DFT results

compound; space group; case; method; remark; result; experiment
ScInAlN3; P3m1; at 4 GPa; GGA-PBEsol; -; "lowest zone-center optical phonon frequency (negative if imaginary) 137.4 1/cm; κ_l,avg (300 K) 11.71 W/(m K); in-plane (⊥ c) lattice thermal conductivity at 300 K 12.58 W/(m K); phonon thermal conductivity along the c-axis at 300 K 9.978 W/(m K); directionally averaged lattice thermal conductivity at 300 K without isotope scattering 11.72 W/(m K)"; -
CuAuF6; No. 148; -; r2SCAN meta-GGA; doubtful; lattice parameter along the a axis 5.324 Å; -
ZnLiKSe2; No. 119; keeping the KLiZnS2 lattice; HSE06+BSE; -; refractive index n at 589 nm with electron-hole interaction 2.520; -
Li2NaSb; No. 160; -; SG4; -; electron effective mass m* 0.12 m0; -
CuPbBi; F-43m; at 3 GPa; SG4; without LO-TO splitting; ω_max(Γ) 120 1/cm; -
Ruddlesden-Popper Cd2Rb3Cl7; -; -; vdW-DF2; -; average volume per atom 32.0 Å³ per atom; -
ordered Mo2.5W0.5Pt; No. 12; -; GGA-PBEsol; -; B_0 284 GPa; -
SnZnAl2N4; No. 6; -; WC; -; computed E_g (direct) 0.784 eV; -
SrTaN2; R-3m; -; r2SCAN meta-GGA; -; "electronic DOS in a window of about ±0.2 eV centered on the Fermi energy 0.344 states/eV per atom; Fermi velocity averaged over the Fermi surface 5.666 10⁵ m/s; direction-averaged Drude plasma frequency 5.071 eV; ω_p (basal plane) 5.454 eV; intraband plasma energy for polarisation parallel to the c axis 4.201 eV; orientation-averaged ρλ product 12.21 10⁻¹⁶ Ω m²"; -
Bi4Sn2ZnHg; No. 82; -; PET-OMAD-S (machine-learned potential); -; average volume per atom 35.7 Å³ per atom; -
InScS3; No. 11; +1.5% strain along the [010] axis, no transverse cell relaxation; rVV10; -; "energy relative to the unstrained structure 1.438 meV per atom; stress along the uniaxial loading direction (positive for tension) 1.208 GPa"; -
Al5N2P3; No. 160; [11-20] axis strained uniaxially by -1.6%; GGA-PBEsol; -; average volume per atom 16.0 Å³ per atom; -
TaPO5; No. 129; at 5 GPa; HSE12s; -; computed E_g (direct) 6.215 eV; -
TaCuAg2Te4; No. 111; -; PET-OMAD-S (machine-learned potential); -; "modulus of rigidity (Hill average) 11.97 GPa; modulus of elasticity (Hill average) 30.46 GPa; C11 42.98 GPa; C12 11.84 GPa; C13 12.76 GPa; C33 40.03 GPa"; -
MoMgSe4; No. 13; -; TM; -; heat of formation -0.45 eV per atom; -
SiC; No. 187; -3% strain along the [0001] axis, no transverse cell relaxation; GW (G₀W₀@r2SCAN); -; computed E_g (direct) 2.687 eV; unstrained SiC (3C, F-43m): smallest direct gap 6.0 eV (298 K)
TiAgNaRb2Se4; No. 21; -; PET-MAD-S 1.6+D3(BJ) (machine-learned potential); -; B_0 20 GPa; -
Sn2MgO2Cl2; C2/m; -; rVV10; -; m_h* (harmonic average over directions) 0.959 m0; -
VNb2Pt; P42/mmc; -; HSE06 hybrid DFT; -; "electronic DOS in a window of about ±0.2 eV centered on the Fermi energy 0.518 states/eV per atom; spin polarization P close to the Fermi level 7.12 %; maximum site-projected spin moment 1.179 μB"; -
Ca2Au2Ga; C2/m; -; GGA-PBEsol; -; average volume per atom 22.5 Å³ per atom; -
In2CH2; No. 164; -; PET-MAD-S 1.6 (machine-learned potential); without LO-TO splitting; ω_max(Γ) 1881 1/cm; -
thortveitite-type Cr2P2O7; -; -; DFT-LDA; not the ground state; maximum site-projected spin moment 3.979 μB; -
Ga2In2PAs3; No. 156; [0001] axis strained uniaxially by +2.4%; PET-OMAD-S (machine-learned potential); -; average volume per atom 25.1 Å³ per atom; -
Ge4SnS3Se2; No. 44; -; r2SCAN meta-GGA; doubtful: it relaxed to a cell whose proportions differ from the given one's by over 8%; computed electronic band gap 0.18 eV; -
Ru3IrNi2; P3m1; -; r2SCAN meta-GGA; doubtful: the cells may be in different spin or electronic states, so their differences needn't come from the stated change; electronic DOS in a window of about ±0.2 eV centered on the Fermi energy 1.176 states/eV per atom; -
SiGe; P-6m2; -; HSE06 hybrid DFT; -; computed electronic band gap 0.95 eV; Si0.5Ge0.5 (alloy, amorphous): optical gap 1.45 eV (film, hydrogenated a-Si,Ge:H, about 50 at.% Ge, glow discharge, Tauc plot)
MgZnO2; I41/amd; -2.25% biaxial strain in the (001) plane, other dimensions held; rigid-ion Morse (force field); -; "energy relative to the unstrained structure 13.66 meV per atom; ⟨σ_∥⟩ (tension positive) -11.29 GPa"; -
Y3TaSe7; Cmcm; -; DD-PBE0; -; computed electronic band gap 0.92 eV; -
ordered Mg0.5Zn0.5Se; No. 31; -; GGA-PBEsol; -; "direction-averaged optical dielectric constant 5.805; isotropically averaged refractive index n(λ → ∞) 2.409"; -
roquesite (InCuS2); -; -; GGA-PBEsol; -; average volume per atom 20.8 Å³ per atom; volume 21.04 Å³/atom (diffraction)
Y2La4Pd3Pt3; I4/mmm; -; HSEsol; -; computed electronic band gap 0.00 eV; -
HgCu2SiSeS2Te; No. 8; [100] axis strained uniaxially by -1.5%; GGA-PBEsol; -; computed E_g (direct) 0.312 eV; -